## GeSSe (Cc, #9), Ga incorporated on the Ge sublattice (Ga(Ge)), 25% Ga
HSE06 results
calculated widest gap near the Fermi level: 1.704 eV
calculated gap between filled and empty levels: 0.702 eV
net spin moment of the cell: 0.986 μB
largest spin moment on one atom: 0.314 μB

## Mg3SSe2 (P3m1, #156), Sb incorporated on the S sublattice (Sb(S)), 1 in 4
HSE06+D3(BJ) results
calculated widest gap near the Fermi level: 1.753 eV
calculated gap between filled and empty levels: 0.000 eV
net spin moment of the cell: 1 μB
largest spin moment on one atom: 0.342 μB

## ordered Hg0.4Zn0.6S (Cm, #8), As incorporated on the S sublattice (As(S)) (site 2 of 5), 1 in 15
r2SCAN+D4 results
calculated widest gap near the Fermi level: 0.715 eV
calculated gap between filled and empty levels: 0.000 eV

## sinoite (disilicon dinitride oxide), C incorporated on the N sublattice (C(N)), 1 in 12
HSE06@PBE results
calculated widest gap near the Fermi level: 3.466 eV
calculated gap between filled and empty levels: 2.790 eV
net spin moment of the cell: 1 μB
largest spin moment on one atom: 0.236 μB

## wurtzite germanium carbide
PBEsol0 results
calculated widest gap near the Fermi level: 3.814 eV
calculated gap between filled and empty levels: 3.814 eV

## alpha-bismuth(III) selenide, Cl incorporated on the Se sublattice (Cl(Se)) (3-fold site), under -1% of biaxial strain in the (0001) plane, 8.33% Cl
PBE+D3(BJ) results
calculated widest gap near the Fermi level: 0.409 eV
calculated gap between filled and empty levels: 0.000 eV
lab value: undoped Bi2Se3 (tetradymite, R-3m): band gap 0.27 eV (298 K)

## WMoSe2Te2 (P-6m2, #187), neutral antisite Te on the W sublattice (Te(W)), 24-atom cell
PBE0@PBE results
remark: doubtful
calculated widest gap near the Fermi level: 0.789 eV

## ordered In0.375Ga0.625N (P3m1, #156)
PBE results
calculated widest gap near the Fermi level: 0.213 eV
calculated gap between filled and empty levels: 0.213 eV

## magnesium telluride (F-43m, #216), Sb incorporated on the Mg sublattice (Sb(Mg)), 6.25% Sb
HSE06+D3(BJ) results
calculated widest gap near the Fermi level: 1.800 eV
calculated gap between filled and empty levels: 0.000 eV
net spin moment of the cell: 1 μB
largest spin moment on one atom: 0.277 μB
lab value: undoped MgTe (F-43m): band gap 3.5 eV (quoted in the Experimental column of Table 1)

## Ga2AlPAs2 (I-4m2, #119)
HSE06@PBE results
calculated widest gap near the Fermi level: 2.091 eV
calculated gap between filled and empty levels: 2.091 eV

## Rh2O3(II)-type indium(III) oxide
r2SCAN+rVV10 results
calculated widest gap near the Fermi level: 1.599 eV
calculated gap between filled and empty levels: 1.599 eV
lab value: In2O3 (bixbyite, Ia-3): band gap 2.7 eV (indirect, from optical absorption, approximate)

## GeBi3SbTe7 (P3m1, #156), Se incorporated on the Te sublattice (Se(Te)) (site 6 of 7), 1 in 21
HSE06@PBE results
calculated widest gap near the Fermi level: 0.550 eV
calculated gap between filled and empty levels: 0.550 eV

## wurtzite SnC (P63mc), neutral Sn-on-C antisite, 36-atom cell
r2SCANh results
calculated widest gap near the Fermi level: 1.115 eV
calculated gap between filled and empty levels: 1.115 eV

## MoSeTe (P-6m2, #187), W incorporated on the Mo sublattice (W(Mo)) (next to 6 Se), 1 in 8
PBE results
calculated widest gap near the Fermi level: 0.618 eV
calculated gap between filled and empty levels: 0.618 eV

## ThTe2I2 (C2/m, #12), neutral Te vacancy (V(Te)) (site 2 of 2), 30-atom cell
HSEsol results
calculated widest gap near the Fermi level: 1.645 eV
calculated gap between filled and empty levels: 1.645 eV

## ordered Sb2S1.5Se1.5 (Pm, #6), neutral Se vacancy (V(Se)) (site 6 of 6), 40-atom cell
HSE06@PBE results
calculated widest gap near the Fermi level: 0.666 eV
calculated gap between filled and empty levels: 0.666 eV
lab value: Sb2S1.5Se1.5 (alloy, Pnma): band gap 1.33 eV (nanostructure, optical absorption)

## GaAl4As3Sb2 (Cm, #8)
mBJ results
calculated widest gap near the Fermi level: 1.498 eV
calculated gap between filled and empty levels: 1.498 eV

## galena (PbS) (Fm-3m)
revPBE results
calculated widest gap near the Fermi level: 0.479 eV
calculated gap between filled and empty levels: 0.479 eV
lab value: band gap 0.42 eV (NaCl type)

## Mg2TiGeO6 (R3, #146)
vdW-DF results
calculated widest gap near the Fermi level: 3.288 eV
calculated gap between filled and empty levels: 3.288 eV

## RuSbAs (Pmn21), under -1% of biaxial strain in the (010) plane (on the ordered crystal's own axes)
mBJ results
calculated widest gap near the Fermi level: 0.312 eV
calculated gap between filled and empty levels: 0.312 eV

## ordered Sc0.5Ga0.5N (R-3m, #166), Si incorporated on the N sublattice (Si(N)), 1 in 14
WC results
calculated widest gap near the Fermi level: 0.282 eV
calculated gap between filled and empty levels: 0.000 eV

## nickel(II) oxide (R-3m, #166)
HSE06 results
remark: doubtful: the step to a band edge, which was taken from another method's bands, may not hold here
calculated widest gap near the Fermi level: 4.534 eV
calculated gap between filled and empty levels: 4.534 eV
lab value: band gap 4.0 eV (powder, O K-edge x-ray emission and absorption)

## ordered Sc0.5Al0.5N (R3m, #160), C incorporated on the N sublattice (C(N)) (next to 3 Al and 1 Sc), 1 in 14
WC results
calculated widest gap near the Fermi level: 1.402 eV
calculated gap between filled and empty levels: 1.107 eV

## WMo3S3Se5 (P3m1, #156)
GFN1-xTB (tight binding) results
remark: doubtful: it relaxed to a cell whose proportions differ from the given one's by over 8%
calculated widest gap near the Fermi level: 0.321 eV
calculated gap between filled and empty levels: 0.321 eV

## HCdOCl (P63mc), Ag substituting for Cd, 1 in 8
HSE06 results
calculated widest gap near the Fermi level: 2.501 eV
calculated gap between filled and empty levels: 0.000 eV
net spin moment of the cell: 1 μB
largest spin moment on one atom: 0.396 μB

## WSe2 (P63/mmc), under -3% of biaxial strain in the (0001) plane
HSE06@PBE results
calculated widest gap near the Fermi level: 1.384 eV
calculated gap between filled and empty levels: 1.384 eV
lab value: unstrained WSe2 (2H, P63/mmc): band gap 1.2 eV (bulk, indirect)

## distrontium silicide (Pnma, #62)
LAK results
calculated widest gap near the Fermi level: 0.736 eV
calculated gap between filled and empty levels: 0.736 eV

## LiInO2 (P4/nmm), Mn substituting for Li, under +1.5% of biaxial strain in the (001) plane (on the ordered crystal's own axes), 12.5% Mn
PBE+D3(BJ) results
remark: doubtful: the moment doesn't fit the electron count, so bands are partly filled on this k-mesh
calculated widest gap near the Fermi level: 0.725 eV
calculated gap between filled and empty levels: 0.000 eV
lab value: LiInO2 (I41/amd): optical gap 4.0 eV (from a Tauc plot, at an unstated temperature, by diffuse reflectance, on a powder)

## MgScGaO4 (R3m, #160), neutral Sc vacancy (V(Sc)), 28-atom cell
HSE06 results
calculated widest gap near the Fermi level: 2.537 eV
calculated gap between filled and empty levels: 0.171 eV
net spin moment of the cell: 3 μB
largest spin moment on one atom: 0.657 μB

## Cd2SeTe (R3m), under -1.2% of biaxial strain in the (0001) plane ({111} on the underlying cubic axes)
HSE06+D3(BJ) results
calculated widest gap near the Fermi level: 1.039 eV
calculated gap between filled and empty levels: 1.039 eV

## spinel zinc orthostannate, neutral O vacancy (V(O)), 28-atom cell
PBE results
calculated widest gap near the Fermi level: 0.595 eV
calculated gap between filled and empty levels: 0.595 eV

## N-phase sodium niobate
PBEsol results
calculated widest gap near the Fermi level: 2.688 eV
calculated gap between filled and empty levels: 2.688 eV
lab value: NaNbO3 (Pbcm): optical gap 3.5 eV (at an unstated temperature, by electron energy-loss spectroscopy, on a polycrystal)